Q: What does r2SCAN give for Co4Pt in P-3m1?
A: The theoretical band gap is 0.00 eV.

Q: What does r2SCAN give for hexagonal YNi6Sn2 in P6mm, no. 183?
A: The magnetic moment is 0.08 μB per atom.

Task: estimate the r²SCAN+rVV10 result for CoPS in Pca21.
Answer: volume 13.0 Å³ per atom

Task: estimate the r2SCAN result for layered lithium cobalt oxide.
Answer: shear modulus 102 GPa and Young's modulus 254 GPa
When it is measured, the shear modulus is 80 GPa (pulse-echo ultrasound) and the Young's modulus is 198 GPa (pulse-echo ultrasound).

Task: estimate the HSE06 result for orthorhombic LiSc2NbO6 in Pmn21, no. 31.
Answer: theoretical least direct gap 4.97 eV

Q: What does r2SCAN give for orthorhombic YScSi3 in Cmcm, no. 63?
A: The volume is 18.5 Å³ per atom.

Task: estimate the HSE06 result for tetragonal Li2ZnSiS4 in I-4, no. 82.
Answer: theoretical least direct gap 4.53 eV

Q: What does r²SCAN+rVV10 give for tetragonal Tl2PdI2Br4 in I4/mmm, no. 139?
A: The volume is 31.8 Å³ per atom.

Q: What does r²SCAN+U give for trigonal NaSrFeF6 in P-31c, no. 163 (remark: the magnetic order is undecided)?
A: The magnetic moment is 0.00 μB per atom.

Q: What does PBE give for monoclinic chromium vanadate (CrVO4) in Cc, no. 9?
A: The formation energy is -2.15 eV per atom.

Q: What does r2SCAN give for orthorhombic Co3Ni in Pmmn, no. 59?
A: The formation energy is -0.01 eV per atom.

Task: estimate the r²SCAN+U+rVV10 result for hexagonal rubidium manganese bromide (RbMnBr3) in P63/mmc, no. 194.
Answer: density 4.10 g/cm³ and energy above competing phases -15 meV/atom
When RbMnBr3 (P63/mmc) is measured, the density is 3.98 g/cm³ (CsNiCl3 type, 298 K, pycnometry).

Q: What does r²SCAN+rVV10 give for trigonal Sr2ZnO2I2 in P-3m1, no. 164?
A: The formation energy is -1.97 eV per atom.

Task: estimate the r2SCAN result for rhombohedral FeCo7Cu in R3, no. 146.
Answer: magnetic moment 1.80 μB per atom

Q: What does PBEsol give for cubic Rb2LiGaF6 in Fm-3m, no. 225?
A: The volume is 13.6 Å³ per atom.
In the lab, Rb2LiGaF6 (R-3m) shows a volume of 14.17 Å³/atom (diffraction).

Task: estimate the PBEsol+DMFT at 600 K with a fixed double counting result for Co7Si in Im-3m (double counting: fixed, kelvin: 600).
Answer: magnetic ions' share of the states at the poorer edge of the gap by DMFT, taken as 0 if there is no gap or a wide band sets it 0.0 % and mean lasting moment of the Co atoms by DMFT 1.0 μB